First-principles data

BaZnF4 (space group Cmc2_1) by r2SCAN0 → ε(0) 11.6
Tl2Hg3Te4 (space group C2/c) by r2SCAN, corrected for spin-orbit coupling → calculated minimum direct band gap 1.00 eV; vs experimental value: optical gap = 0.9 eV (at an unstated temperature)
KBaB5O9 (space group P21/c) by revPBE → unit-cell parameter a 6.801 angstrom, unit-cell parameter b 14.902 angstrom, unit cell dimension c 8.833 angstrom, β 104.17 degrees
anti-ReO3 Cu3N, with r2SCAN cell and atomic positions by r2SCAN0 → calculated minimum direct band gap 2.43 eV; vs experimental value: Cu3N (Pm-3m): smallest direct gap = 1.79 eV (direct Tauc gap, N-rich film sputtered in pure N2 at 3.5 Pa, surface oxidised, transmission)
ilmenite FeTiO3 by PBE → unit-cell parameter a 5.081 angstrom, unit cell dimension c 14.077 angstrom; vs experimental value: a = 5.09, c = 14.07 Å (ilmenite)
Ba2TbNbO6 (space group I4/m) by revPBE+D3 → ε(0) 46.7; vs experimental value: Ba(Tb0.5Nb0.5)O3 (alloy, complex perovskite): static permittivity = 39 (at microwave frequency)
fluorite-type SrCl2 (space group Fm-3m) by r2SCANh (remark: of the electrons alone, at long wavelengths) → refr. index 1.64, optical birefringence 0.000; vs experimental value: refractive index = 1.65 (at 589 nm)
bixbyite-type Tm2S3, with r2SCAN cell and atomic positions by DD-RSH-CAM (remark: 4f levels left out) → calculated minimum direct band gap 3.67 eV